crystal	symmetry	system	functional	remark	result	experiment
cubic antiperovskite Ca₃NSb	-	-	DFT-PBEsol	-	volume 22.3 Å³ per atom	volume 22.87 Å³/atom (diffraction)
titanium vanadium silicide (TiV₄Si₃)	I4/mcm	(101) surface plane, 10.6 Å thick layer	DFT (r2SCAN)	-	work function 4.22 eV	-
WHf₂MoS₅Se₃	Pm	-	optB88-vdW	-	density of states within about 0.4 eV of the Fermi level 0.543 states/eV per atom; energy of mixing from WMo3S5Se3 and WHf3S5Se3 in the Pm structure 57.68 meV/atom	-
L10 PdAu	-	(110) surface plane, 10.0 Å thick layer	DFT (r2SCAN)	doubtful	density of states within about 0.2 eV of the Fermi level 0.747 states/eV per atom	-
titanium tantalum niobium carbide (TiTaNbC₃)	P3m1	-	DFT-PBEsol	-	elastic constant C33 548.2 GPa; elastic constant C44 243.4 GPa	-
hafnium zirconium tin nitride (Hf₂ZrSn₃N₈)	P1	V_Sn× (site 3 of 3), 28-atom supercell	DFT-PBEsol	doubtful	net spin moment of the cell 4 μB	-
GeSiO4	Pmn21	(100) surface, 8.3 Å film	DFT-PBE	-	calculated smallest direct gap 1.170 eV	-
MoPt2-type WPt₂	-	V_W×, 27-atom supercell	DFT-PBEsol	-	density of states within about 0.4 eV of the Fermi level 0.591 states/eV per atom	-
Si₃Ge₂Sn	P3m1	Snᵢ×, 24-atom supercell, +1% in-plane biaxial strain, (0001)-oriented in the ordered crystal's frame, pure-element reservoirs	MACE-MPA-0 (machine-learned potential)	-	formation energy 2.59 eV	-
1T-hafnium(IV) selenide	P-3m1	nanosheet, 2-layer stack	HSE06@PBE	-	ionization energy 5.87 eV	-
potassium lanthanum titanium oxide (KLaTi₂O₆)	P4/mmm	-	DFT-PBE	-	calculated widest gap near the Fermi level 1.893 eV; calculated gap between filled and empty levels 1.893 eV	-
CoIr3Si4	Pm	-	DFT-PBEsol	-	density 11.68 g/cm³; mean distance to the nearest neighbour 2.353 Å; lattice constant a 5.487 Å; lattice constant b 3.092 Å; lattice constant c 6.270 Å; β of the conventional cell 90.49 °	-